Simulation summary

| crystal | space group | case | theory | remark | computed electronic band gap [eV] | experiment |
|---|---|---|---|---|---|---|
| Y2InSbO7 | #40 | - | DD-r²SCANH+SOC | - | 5.52 | Y2InSbO7 (pyrochlore, Fd-3m): optical gap 2.62 eV |
| ZrAu | #129 | - | r²SCAN-L | - | 0.00 | - |
| Ni7Ag | Fm-3m | - | PBEsol | - | 0.00 | - |
| BaMg2Au2 | I4/mmm | - | AM05 | - | 0.00 | - |
| Cu2ZnSnS4 | #82 | -2.4% biaxial strain in the (001) plane | r²SCAN+rVV10+SOC | - | 0.49 | - |
| In2Ga2P3Sb | #35 | - | HSE06 | - | 0.72 | - |
| ordered Ga0.5Al0.5N | #59 | -3% biaxial strain in the (100) plane | GW (G₀W₀@HSE06) | - | 4.11 | - |
| Li2PbGeS4 | #121 | - | mBEEF | doubtful: it relaxed to a cell whose proportions differ from the given one's by over 8% | 2.60 | band gap 2.41 eV (tetragonal) |
| CaPdF6 | #225 | +2% biaxial strain in the (111) plane | HSE06 | - | 4.31 | - |
| ordered Ga0.25Al0.75N | #166 | - | HSE06 | - | 4.56 | Ga0.25Al0.75N (alloy, P63mc): band gap 5.2 eV (film, doped, 295 K, photoluminescence) |
| In3Ga2AlN6 | Pmm2 | - | HSE06 | - | 1.63 | - |
| Ta2Nb2V2AsP5 | #8 | - | PBEsol+DMFT | - | 0.00 | - |
| TaNbFe | Imma | - | PBEsol+SOC | - | 0.00 | - |
| CaV2O6 | #12 | - | DD-RSH-CAM | - | 6.34 | - |
| NaAgCdGeSe4 | #82 | - | HSE06 | - | 1.84 | - |
| LaVO4 | I41/a | - | HSE06 | - | 4.65 | LaVO4 (monoclinic monazite, P21/c): band gap 3.4 eV (powder, 300 K, diffuse reflectance) |
| CuBS2 | I-42d | +3% biaxial strain in the (110) plane, other dimensions held | HSE06 | - | 2.97 | unstrained CuBS2 (I-42d): band gap 3.61 eV (powder, UV-Vis diffuse reflectance) |
| wurtzite BP | #186 | - | PBEsol | - | 0.83 | BP (adamantine, F-43m): band gap 2.0 eV (300 K) |
| CuPN2 | I-42d | -3.6% uniaxial strain along [001], other dimensions held | HISS | - | 3.89 | - |
| Ti2V3C4 | #12 | - | r2SCAN | - | 0.00 | - |
| CdHg2S3 | Cc | - | PBE0 | - | 1.55 | - |
| chalcopyrite ZnSiP2 | #122 | +0.5% biaxial strain in the (001) plane | SOGGA11 | - | 0.75 | unstrained ZnSiP2 (chalcopyrite, I-42d): band gap 2.07 eV (298 K, pseudodirect, possibly indirect) |
| HfTi2GeO8 | #44 | - | DSH | - | 4.05 | - |
| MnAlSn | #107 | - | PBEsol+DMFT | - | 0.00 | - |